Calculated properties

crystal & space group & case & method & remark & result & expt. \\
\hline
orthorhombic NiFe$_{7}$B$_{4}$ & Amm2 & neutral vacant iron site (site 1 of 5), relative to the pure elements, supercell of 36 atoms & SevenNet-0 (machine-learned potential) & - & defect formation energy 1.8 eV & - \\
orthorhombic CuGeO3 & Pmma & Br substituting for O (3-fold site), 1 in 18 & GAM & not the ground state; doubtful: the moment doesn't fit the electron count, so bands are partly filled on this k-mesh & net spin magnetisation per cell 4.253 Bohr magnetons; max. atomic spin moment m$_{s}$ 0.536 Bohr magnetons & - \\
monoclinic Ni$_{2}$Ti$_{3}$Zr$_{2}$(110) slab & C2/m & 14.3 Å slab & HSE06 & - & work function Φ 3.8 eV & - \\
VMoRu & P4/nmm & (110) surface, 8.5 Å film & HSE06 & - & DOS within ~0.2 eV of E$_{F}$ 0.530 states/eV per atom & - \\
Ti2In2N & R-3m & (11-20) surface, 10.9 Å film & PBEsol & - & calculated electronic band gap 0.0 eV & - \\
fergusonite NbLaO$_{4}$ & C2/c & selenium-on-oxygen substitution (site 2 of 2), 1-in-16 replacement & LDA & - & calculated largest spacing between adjacent energy levels near the Fermi level 2.218 eV; calculated energy separation between the highest filled and lowest empty states 2.218 eV & NbLaO4 (C2/c): optical gap = 4.35 eV (from a fit that allows for excitons, at an unstated temperature, by diffuse reflectance, on a powder) \\
CaCuF5 & C2/c & Sc substituting for Ca, 1 in 4 & HSE06 & not the ground state & substitutional energy -3.5 eV & - \\
cubic AlIrTaLi & F$\bar{4}$3m & - & r2SCAN+SOC & - & hole eff. mass (directional harmonic avg.) 0.297 m0 & - \\
orthorhombic Hg$_{2}$CdSeTe$_{2}$(010) slab & Cmc2$_{1}$ & 11.7 Å slab & HSE06 & - & ionization energy 5.6 eV & - \\
hexagonal ZnZr$_{4}$N$_{3}$ & P6$_{3}$/mmc & nickel-on-zinc substitution, 1-in-6 replacement & BEEF-vdW & doubtful: it includes the strain energy of another functional's geometry & substitutional energy 0.6 eV & - \\
monoclinic AgAu$_{4}$(110) slab & C2/m & 3.4 Å slab & HSE06 & doubtful & DOS within ~0.2 eV of E$_{F}$ 0.308 states/eV per atom & - \\
CaCoGa4 & P21/m & neutral Ca vacancy, 24-atom cell, from the pure elements & PBEsol & - & defect formation energy 3.0 eV & - \\